DFT results

Crystal; Symmetry; Case; experimental value; Functional; Remark; Result
Ca2FeRu3Si2P2; Iba2; -; -; mBEEF; doubtful: it includes the strain energy of another functional's geometry; ΔEf -0.7 eV/atom
CoSe2; C2/m; under 9 GPa pressure; CoSe2 (Pa-3) at ambient pressure: density 7.1618 g/cm³ (300 K); r²SCAN; -; "cell parameter a 17.52 Å; b 3.469 Å; c-axis length 4.707 Å; calculated density 7.556 g/cm^3; average nearest-neighbor distance 2.301 Å; shortest Se–neighbor distance in the first coordination shell 2.279 Å"
Hf2Ti2Cr3N7; R3m; under 12 GPa pressure; -; GGA-PBEsol; -; magnetic moment 0.4 μB per atom
ordered In0.25Ga0.25Al0.5P; R3m; -; -; rSCAN; -; V/N 22 Å³ per atom
Ag3Cu5; P2/m; +1.5% (001) biaxial strain; -; GGA-PBEsol; doubtful: the k-mesh, or the interpolation on it, may be too coarse; DOS within ~0.2 eV of EF 0.297 states/eV per atom
La4In5Se13; Pbam; on the lattice of La4In5S13; -; r²SCAN; -; Debye temperature (elastic) 233.3 K
Fe2Pt7; P-31m; under uniaxial strain of +1% in the [0001] direction; -; MS2; -; magnetic moment 1.0 μB per atom
Zr3Co2NiSi3; P3m1; -; -; BEEF-vdW; -; DOS within ~0.2 eV of EF 0.352 states/eV per atom
CI4; I-42m; under uniaxial strain of +0.8% in the [110] direction; -; rev-vdW-DF2; -; V/N 36 Å³ per atom
KAuCdTe2; P2/c; -; -; AM05; -; CBM effective mass 0.32 m_0
In2AlP2As; Cm; -; -; PET-MAD-S 1.6 (machine-learned potential); -; Debye temperature (elastic) 315.9 K
WTiS2Se2; P-6m2; ε_biax = +2.4% in the (0001) plane, all other strains zero; -; rev-vdW-DF2; doubtful: the average over energy may be far from the value at the Fermi level itself, and can even change the other way; DOS within ~0.2 eV of EF 0.525 states/eV per atom
O1-NiO2; -; under uniaxial strain of -0.8% in the [1-100] direction; -; r2SCAN+D3(BJ); doubtful; CBM effective mass 0.84 m_0
MnFe5PtCo; Amm2; -; -; PBEsol+SOC; -; magnetic moment 2.2 μB per atom
Ru7Co; Fm-3m; -0.8% (001) biaxial strain; -; HSE06; -; "DOS within ~0.2 eV of EF 0.776 states/eV per atom; elastic strain energy 3.240 meV/atom; average in-plane stress (tensile positive) -5.113 GPa"
MoRuIrO6; P-3m1; P-3m1 ordering, 33% unlike pairs; -; optPBE-vdW; not the ground state; "DOS within ~0.4 eV of EF 0.337 states/eV per atom; degree of spin polarisation around EF -18.41 %; max. atomic spin moment ms 1.649 Bohr magnetons"
CsAgGeF6; P312; -; -; PBEsol+D3; -; V/N 19 Å³ per atom
CdSiO3; Pmma; -; CdSiO3 (P21/c): band gap 5.1 eV (powder, 10 K, synchrotron UV-VUV luminescence excitation edge); r2SCAN+rVV10; -; calculated Eg (direct) 2.551 eV
Ti4MoSi3; Cmmm; at 8 GPa; -; r²SCAN; -; V/N 14 Å³ per atom
Cd3Zn2Se3Te2; R3m; at 4 GPa; -; r²SCAN; -; V/N 22 Å³ per atom
Be2Zn5Se2Te5; R3m; -; -; r²SCAN; -; V/N 25 Å³ per atom
Mo3Ru2Ni; P-6m2; -; -; PET-OMat-S (machine-learned potential); -; lowest optical-branch frequency at the BZ center (negative for an imaginary mode) 61.28 cm-1
La2Ni2O7; Fd-3m; -; -; HSE06; -; ΔEf -1.9 eV/atom
Fe6C3N2; R-3m; -; -; GGA-PBEsol; -; DOS within ~0.4 eV of EF 0.802 states/eV per atom